Computed values

When lutetium incorporated on the scandium sublattice in Heusler InNi$_{2}$Sc (1 out of 8) is calculated with LDA, the electronic DOS in a window of about ±0.4 eV centered on the Fermi energy is 0.678 states/eV per atom.
We ran LAK on cadmium incorporated on the magnesium sublattice (6-fold site) in RhMg$_{4}$Ca [Pmma, No. 51] (1 out of 16) and found that its electronic DOS in a window of about ±0.4 eV centered on the Fermi energy is 0.485 states/eV per atom.
We ran r2SCAN+rVV10 on NiTi [Cmcm, No. 63] and found that its computed band-gap energy is 0.00 eV. Measurements on NiTi (phase not stated) find a band gap of 0 eV (metallic, no gap).
We ran PBEsol on the Sn$_{3}$InIr$_{2}$Ca$_{2}$ (010) surface [Cm, No. 8] (6.5-Å-thick slab) and found that its work function Φ is 3.91 eV.
We ran PBEsol on sodium incorporated on the iron sublattice in rhombohedral FeBiO$_{3}$ [R3c, No. 161] (1 out of 8) and found that its energy of substitution is 0.02 eV.
When HgBa$_{2}$P$_{2}$ [Cmc2$_{1}$, No. 36] is calculated with TPSS, the computed band-gap energy is 0.43 eV.
We ran HSE06 on the SrHOBr (010) surface [C2/m, No. 12] (4.2-Å-thick slab) and found that its computed band-gap energy is 5.61 eV.
We ran LDA on PdGeS$_{3}$ [C2/m, No. 12] and found that its computed widest band gap in the vicinity of the Fermi level is 0.998 eV and its computed energy of the lowest unoccupied state relative to the highest occupied state is 0.998 eV.
We ran r2SCAN on rhenium incorporated on the copper sublattice in L21 AlCu$_{2}$Ti (dopant: Re, 12.5%) and found that its electronic DOS in a window of about ±0.4 eV centered on the Fermi energy is 0.448 states/eV per atom.
When Pb$_{3}$TeO$_{4}$I$_{2}$ [Amm2, No. 38] is calculated with LDA (remark: doubtful: it includes the strain energy of another functional's geometry), the heat of formation is -1.36 eV atom⁻¹.
We ran r2SCAN+SOC on the In$_{6}$Ti$_{5}$Hf (001) surface [Immm, No. 71] (12.6-Å-thick slab) and found that its electronic DOS in a window of about ±0.2 eV centered on the Fermi energy is 0.912 states/eV per atom.
When ZnCd3Hg2O6 [Cm] is calculated with MACE-MPA-0 (machine-learned potential), the heat of formation is -0.95 eV atom⁻¹.
We ran r2SCAN on Na$_{3}$TeF [Pm-3m, No. 221] and found that its a is 4.660 angstrom. In experiments on it, a = 4.703 Å (powder, X-ray diffraction).
When the Au$_{2}$MgSrGe$_{2}$ (11-20) surface [P-3m1, No. 164] (4.4-Å-thick slab) is calculated with HSE06, the work function Φ is 3.99 eV.
We ran r2SCAN on AgCu$_{3}$Sc$_{4}$O$_{8}$ [Imm2, No. 44] and found that its excess enthalpy over a mechanical mixture of P63/mmc ScCuO$_{2}$ and P63/mmc ScAgO$_{2}$ is 7.028 meV per atom.
We ran PBEsol on the neutral B vacancy (site 1 of 2) in huntite-type ErAl₃B₄O₁₂ (40-atom cell) and found that its total spin moment per cell is 9 μ_B and its largest on-site spin moment is 2.880 μ_B.
We ran HSE06 on the Ta$_{2}$SrO$_{6}$ (010) surface [C2/m, No. 12] (3.9-Å-thick slab) and found that its computed band-gap energy is 4.99 eV. As measured, bulk Ta2SrO6 (Pnma) has a band gap of 4.4 eV (powder, diffuse-reflection absorption spectroscopy).
When Ni$_{4}$PtFeMn$_{4}$ [P4/m, No. 83] is calculated with PBEsol (remark: without LO-TO splitting), the highest phonon wavenumber at q = 0 (without LO–TO splitting) is 288 cm^-1.
We ran r2SCAN+rVV10 on Sn$_{3}$Co$_{2}$La$_{9}$ [P-3m1, No. 164] and found that its electronic DOS in a window of about ±0.4 eV centered on the Fermi energy is 0.806 states/eV per atom.
When the Ga$_{3}$ZnSc$_{3}$Ge$_{2}$ (10-10) surface [P-62m, No. 189] (17.6-Å-thick slab) is calculated with r2SCAN+D3(BJ), the computed band-gap energy is 0.00 eV.
When a neutral missing oxygen atom (4-fold site) in ReSc$_{6}$O$_{12}$ [R-3, No. 148] (38-atom host supercell, chemical potentials taken from the elemental phases) is calculated with HSE06, the defect formation enthalpy ΔH$_{f}$ is 3.50 eV.
We ran PBEsol on phosphorus incorporated on the nitrogen sublattice (site 3 of 6) in TiZrN$_{2}$ [P4mm, No. 99] (1 out of 24) and found that its electronic DOS in a window of about ±0.4 eV centered on the Fermi energy is 0.406 states/eV per atom.
When Zn$_{3}$Mo [Pm-3m, No. 221] is calculated with PBEsol+DMFT, the largest long-lived d-shell local moment in the paramagnetic state is 0.071 μ_B, the maximum equal-time d-shell moment is 1.653 μ_B and the quasiparticle mass renormalisation is 1.109.
When zirconium incorporated on the lanthanum sublattice (9-fold site) in Ga$_{3}$NiLa$_{4}$ [Pmm2, No. 25] (1 out of 16) is calculated with SOGGA (remark: doubtful: it includes the strain energy of another functional's geometry), the energy of substitution is 0.39 eV.
We ran r2SCAN-L on germanium incorporated on the silicon sublattice (9-fold site) in Rh$_{6}$MgSi$_{4}$ [P-6m2, No. 187] (1 out of 12) and found that its electronic DOS in a window of about ±0.4 eV centered on the Fermi energy is 0.395 states/eV per atom.
When the BiCoRbCl$_{6}$ (11-20) surface [P312, No. 149] (13.4-Å-thick slab) is calculated with r2SCAN, the largest on-site spin moment is 2.642 μ_B.
When NiPt$_{3}$Fe$_{2}$ [P4/mmm, No. 123] is calculated with PET-OMat-S (machine-learned potential), the Voigt–Reuss–Hill shear modulus is 84.34 GPa, the Young's modulus (Voigt–Reuss–Hill average) is 217.4 GPa, the C11 is 313.7 GPa, the C12 is 55.70 GPa, the C13 is 136.7 GPa and the C33 is 262.5 GPa.
When the InAg$_{2}$Mg$_{8}$ (010) surface [Imm2, No. 44] (14.2-Å-thick slab) is calculated with r2SCAN+D3(BJ), the surface energy is 1.00 J/m2.
We ran r2SCAN on Cu$_{3}$Pd$_{3}$Pt [R-3, No. 148] and found that its volume is 13.6 Å³/atom.
We ran r2SCAN+D3(BJ) on Nb$_{3}$Ti$_{3}$GeSi$_{2}$ [P-62m, No. 189] and found that its volume is 15.8 Å³/atom.
When the CdCoMnSi (110) surface [P4mm, No. 99] (3.9-Å-thick slab) is calculated with MACE-MPA-0 (machine-learned potential), the surface energy is 1.22 J/m2.
When a neutral missing vanadium atom in TaVO$_{4}$ [C2/m, No. 12] (supercell of 36 atoms) is calculated with HSE06, the computed widest band gap in the vicinity of the Fermi level is 2.286 eV, the computed energy of the lowest unoccupied state relative to the highest occupied state is 2.286 eV, the total spin moment per cell is 7 μ_B and the largest on-site spin moment is 1.593 μ_B.